Computed values

As measured, unstrained Sr2TiO4 (I4/mmm) has a volume of 13.58 Å³/atom (diffraction). Calculations on K2NiF4-type Sr<sub>2</sub>TiO<sub>4</sub> (+3% uniaxial strain along [110]) with PBEsol yield a volume of 13.6 Å³ per atom. Calculations on HgCd6Se5Te2 in R3m with PET-MAD-S 1.6 (machine-learned potential) yield a volume of 30.7 Å³ per atom. Calculations on LaCuAuGe<sub>2</sub> in I-4m2 with HSE06 yield a volume of 19.6 Å³ per atom. Calculations on Cs<sub>2</sub>NaFeBr<sub>6</sub> in Fm-3m with PET-OMat-S (machine-learned potential) (remark: not the ground state) yield a volume of 34.4 Å³ per atom.